DFT results

We ran HSE06@PBE on In₂AlGaN₄ [Pm] and found that its calculated electronic band gap is 1.62 eV.
We ran DFT-LDA on ZrSi₃O₈ [P2/m] and found that its calculated electronic band gap is 1.24 eV.
We ran PBE+D3 on a 2D sheet of AlP and found that its calculated electronic band gap is 2.19 eV.
We ran HSE06 hybrid DFT on Al₆As₂PSb₃ [Cm] and found that its calculated electronic band gap is 1.18 eV.
When a (112̄0) slab of SnGeTe₂ [C2/m] (4.3 Å slab) is calculated with DFT-LDA, the calculated electronic band gap is 0.56 eV.
We ran r2SCAN meta-GGA on a (100) slab of Mn₂Fe₂Co [C2/m] (5.7 Å slab) and found that its calculated electronic band gap is 0.00 eV.
When Na₃SbS₄ [I4̄3m] is calculated with r2SCAN meta-GGA, the calculated electronic band gap is 2.42 eV.
We ran HSE06 hybrid DFT on In3GaP4 [P-43m] and found that its calculated electronic band gap is 1.68 eV. As measured, In0.75Ga0.25P (P63mc) has a band gap of 1.6 eV (nanostructure, 10 K, photoluminescence assigned to band-to-band emission).
We ran HSE06+D3(BJ) on a (001) slab of B1 LuN (11.9 Å slab) and found that its calculated electronic band gap is 1.14 eV. Measurements on bulk LuN (rock-salt, Fm-3m) find a band gap of 1.55 eV.
When WTeS [C2/m] is calculated with PBE+D3(BJ), the calculated electronic band gap is 0.71 eV.
We ran HSE06@PBE on a thin (110)-oriented layer of SrS (about 8 Å thick, with calcium in place of the outermost strontium) and found that its calculated electronic band gap is 3.38 eV.
We ran rev-vdW-DF2 on a sheet of InSe and found that its calculated electronic band gap is 1.46 eV.
When a 2D sheet of Hf₃Se₅S [P31m] (layer count 2) is calculated with PBE0@PBE, the calculated electronic band gap is 2.14 eV.
We ran PBE0@PBE on monoclinic As2Se3 [P21/c] and found that its calculated electronic band gap is 2.68 eV. Measurements on As2Se3 (P21/c) find a band gap of 1.8 eV.
When a (110) slab of HfSiO₄ [F4̄3m] (11.7 Å slab) is calculated with DFT-LDA, the calculated electronic band gap is 0.82 eV. Experiment gives bulk HfSiO4 (amorphous) a band gap of 6.0 eV.
When Zn₂SeTe [P3m1] is calculated with HSEsol, the calculated electronic band gap is 1.39 eV. As measured, ZnSe0.5Te0.5 (alloy, F-43m) has a band gap of 2.3 eV.
We ran HSE06@PBE on β-KBiS₂ and found that its calculated electronic band gap is 2.14 eV. Experiment gives KBiS2 (R-3m) an optical gap of 1.55 eV (at room temperature, by diffuse reflectance, on a powder).
When MgZnF₄ [Cmmm] is calculated with DFT (PBE), the calculated electronic band gap is 4.85 eV.
We ran SCAN on MnCo [P4/mmm] and found that its calculated electronic band gap is 0.00 eV.
When a sheet of In8Te4SeS3 is calculated with PBE+D3(BJ), the calculated electronic band gap is 1.02 eV.
We ran HSE03 on Ga₂Al₂PNSb₂ [P2] and found that its calculated electronic band gap is 0.00 eV.
We ran r2SCAN meta-GGA on a (112̄0) slab of MnMoN₂ [P6₃/mmc] (4.2 Å slab) and found that its calculated electronic band gap is 0.00 eV.
When a (112̄0) slab of Na₂TaNbO₆ [R3̄] (11.1 Å slab) is calculated with HSE06@PBE, the calculated electronic band gap is 4.63 eV.
When Hg₄SeS₃ [P4̄3m] is calculated with RPBE+D3, the calculated electronic band gap is 0.00 eV.